Task: estimate the DFT-PBE result for Ag₅CuGaSn (Pmm2, no. 25) (P = 7.5 GPa).
Answer: cell parameter a 4.584 angstrom, b lattice parameter 5.803 angstrom, c-axis lattice parameter 4.959 angstrom, ρ_calc 9.961 g/cm³, mean NN distance 2.780 angstrom and minimum distance from Ag to its nearest neighbors 2.747 angstrom

Q: What does DFT-PBEsol give for GeSn₅ (P3m1, no. 156) (-4.5% uniaxial strain parallel to [0001])?
A: The cell parameter a is 4.578 angstrom, the c-axis lattice parameter is 10.61 angstrom, the ρ_calc is 5.745 g/cm³, the mean NN distance is 2.716 angstrom, the minimum distance from Ge to its nearest neighbors is 2.615 angstrom and the longest Ge bond length in the first coordination shell is 2.726 angstrom.

Task: estimate the DFT-PBE result for trigonal Te.
Answer: cell parameter a 4.492 angstrom, c-axis lattice parameter 5.952 angstrom and ρ_calc 6.111 g/cm³
When it is measured, a = 4.457, c = 5.927 Å (hexagonal) and the density is 6.25 g/cm³ (hexagonal-rhombohedral).

Task: estimate the DFT-PBE result for NaCaLaI₆ (P312, no. 149).
Answer: cell parameter a 7.941 angstrom, c-axis lattice parameter 7.171 angstrom, ρ_calc 4.085 g/cm³ and mean NN distance 3.189 angstrom

Q: What does DFT-PBE give for CsGaS₂-mC16 (C2/c, no. 15) (biaxial ε_∥ = -2.4%, (001) plane)?
A: The cell parameter a is 7.546 angstrom, the b lattice parameter is 12.09 angstrom, the c-axis lattice parameter is 6.031 angstrom, the ρ_calc is 3.462 g/cm³, the mean NN distance is 2.654 angstrom and the minimum distance from Ga to its nearest neighbors is 2.324 angstrom.
In experiments on CsGaS2 (monoclinic KFeS2 type, chains, C2/c), a = 7.388, b = 12.128, c = 5.899 Å (single crystal, 293 K, single-crystal XRD, on the paper's own axes).

Q: What does DFT-PBE give for Mg₂HoCoCu₈ (P6₃/mmc, no. 194)?
A: The cell parameter a is 4.977 angstrom and the c-axis lattice parameter is 16.24 angstrom.

Q: What does DFT-PBEsol give for CdPb₂Se₂Te (Imm2, no. 44)?
A: The cell parameter a is 4.258 angstrom, the b lattice parameter is 6.210 angstrom, the c-axis lattice parameter is 12.77 angstrom, the ρ_calc is 7.992 g/cm³ and the mean NN distance is 2.911 angstrom.

Task: estimate the DFT-PBE result for SrMgF₄ (Cmc2₁, no. 36) (biaxial ε_∥ = +2%, (001) plane).
Answer: cell parameter a 4.053 angstrom, b lattice parameter 15.03 angstrom, c-axis lattice parameter 5.590 angstrom, ρ_calc 3.665 g/cm³, mean NN distance 2.084 angstrom and minimum distance from Sr to its nearest neighbors 2.494 angstrom
In experiments on unstrained SrMgF4 (Cmcm), the density is 3.9 g/cm³ (X-ray density, X-ray powder diffraction).

Q: What does DFT-PBEsol give for KLaTi2O6 (Amm2)?
A: The cell parameter a is 7.803 angstrom, the b lattice parameter is 5.498 angstrom, the c-axis lattice parameter is 5.499 angstrom, the ρ_calc is 5.206 g/cm³, the mean NN distance is 2.081 angstrom and the minimum distance from K to its nearest neighbors is 2.737 angstrom.

Q: What does DFT-r2SCAN give for WMo₂N₃ (Cmc2₁, no. 36) (P = 2.5 GPa)?
A: The cell parameter a is 2.837 angstrom, the b lattice parameter is 14.78 angstrom, the c-axis lattice parameter is 5.711 angstrom, the ρ_calc is 11.59 g/cm³, the mean NN distance is 2.162 angstrom and the minimum distance from N to its nearest neighbors is 2.149 angstrom.

Task: estimate the DFT-PBEsol result for InGa₃Al₂P₆ (P4̄m2, no. 115) (biaxial ε_∥ = -1%, (110) plane).
Answer: cell parameter a 3.902 angstrom, c-axis lattice parameter 16.42 angstrom, ρ_calc 3.745 g/cm³, mean NN distance 2.371 angstrom, minimum distance from Al to its nearest neighbors 2.363 angstrom and longest Al bond length in the first coordination shell 2.363 angstrom

Q: What does DFT-PBE give for YCd3 (Fm-3m)?
A: The cell parameter a is 7.195 angstrom, the ρ_calc is 7.599 g/cm³ and the mean NN distance is 3.116 angstrom.
In the lab, YCd3 (Fm-3m) shows a = 7.412 Å (diffraction).

Task: estimate the DFT-PBE result for ErFe₄Sb₁₂ (Im3̄, no. 204).
Answer: cell parameter a 9.164 angstrom

Task: estimate the DFT-PBEsol result for TiTa₃Co₈ (P4̄m2, no. 115).
Answer: cell parameter a 4.678 angstrom, c-axis lattice parameter 6.616 angstrom, ρ_calc 12.18 g/cm³, mean NN distance 2.464 angstrom, minimum distance from Ti to its nearest neighbors 2.741 angstrom and longest Ti bond length in the first coordination shell 2.844 angstrom

Task: estimate the DFT-PBEsol result for rock-salt RbBr (Fm3̄m, no. 225).
Answer: cell parameter a 6.848 angstrom, ρ_calc 3.421 g/cm³ and mean NN distance 3.424 angstrom
In the lab, it shows a = 6.891 Å (293 K, X-ray back-reflection) and a density of 3.358 g/cm³ (273 K).

Task: estimate the DFT-r2SCAN result for HfZr2N3 (P-3m1) (-0.5% uniaxial strain along [11-20]).
Answer: cell parameter a 3.167 angstrom, c-axis lattice parameter 16.42 angstrom, ρ_calc 9.415 g/cm³, mean NN distance 2.272 angstrom, minimum distance from N to its nearest neighbors 2.256 angstrom and longest N bond length in the first coordination shell 2.305 angstrom

Task: estimate the PBE+U result for La2FeSiO6 (P-1).
Answer: cell parameter a 5.390 angstrom, b lattice parameter 5.439 angstrom and c-axis lattice parameter 5.459 angstrom

Q: What does DFT-PBE give for PrHg₂ (P6/mmm, no. 191) (remark: not the ground state)?
A: The cell parameter a is 5.141 angstrom, the c-axis lattice parameter is 3.376 angstrom, the ρ_calc is 11.65 g/cm³, the mean NN distance is 3.104 angstrom, the minimum distance from Pr to its nearest neighbors is 3.376 angstrom and the longest Pr bond length in the first coordination shell is 3.415 angstrom.

Task: estimate the PBE+D3(BJ) result for Bi₂Te₂S (R3̄m, no. 166).
Answer: cell parameter a 4.247 angstrom, c-axis lattice parameter 29.39 angstrom, ρ_calc 7.652 g/cm³ and mean NN distance 3.010 angstrom
Experimentally, it has a = 4.238, c = 29.589 Å (tetradymite) and a density of 7.3 g/cm³ (tetradymite, natural mineral).

Q: What does DFT-PBEsol give for ZrTiSi₂ (P2₁/m, no. 11) (biaxial ε_∥ = +2%, (100) plane)?
A: The cell parameter a is 5.084 angstrom, the b lattice parameter is 3.768 angstrom, the c-axis lattice parameter is 6.868 angstrom, the ρ_calc is 4.930 g/cm³, the mean NN distance is 2.550 angstrom and the minimum distance from Zr to its nearest neighbors is 2.652 angstrom.

Task: estimate the DFT (LDA) result for CuAu-ordered InGaSb₂ (biaxial ε_∥ = +1%, (001) plane).
Answer: cell parameter a 4.455 angstrom, c-axis lattice parameter 6.171 angstrom, ρ_calc 5.804 g/cm³, mean NN distance 2.682 angstrom, minimum distance from Ga to its nearest neighbors 2.652 angstrom and longest Ga bond length in the first coordination shell 2.652 angstrom

Task: estimate the DFT-PBE result for NaCrTeS₄ (P2/m, no. 10) (-3% uniaxial strain parallel to [010]).
Answer: cell parameter a 6.457 angstrom, b lattice parameter 3.584 angstrom, c-axis lattice parameter 7.307 angstrom, ρ_calc 3.340 g/cm³, mean NN distance 2.525 angstrom and minimum distance from S to its nearest neighbors 2.433 angstrom

Q: What does DFT-PBE give for TiO2 (P3121)?
A: The cell parameter a is 5.751 angstrom, the c-axis lattice parameter is 6.319 angstrom, the ρ_calc is 2.198 g/cm³, the mean NN distance is 1.821 angstrom, the minimum distance from O to its nearest neighbors is 1.821 angstrom and the longest O bond length in the first coordination shell is 1.821 angstrom.
Experiment gives TiO2 (phase not stated) a density of 4.26 g/cm³.

Task: estimate the DFT-PBEsol result for Ru2GeSi (P21) (+1% biaxial strain in the (001) plane).
Answer: cell parameter a 4.802 angstrom, b lattice parameter 4.809 angstrom, c-axis lattice parameter 4.717 angstrom, ρ_calc 9.236 g/cm³, mean NN distance 2.414 angstrom and minimum distance from Ge to its nearest neighbors 2.434 angstrom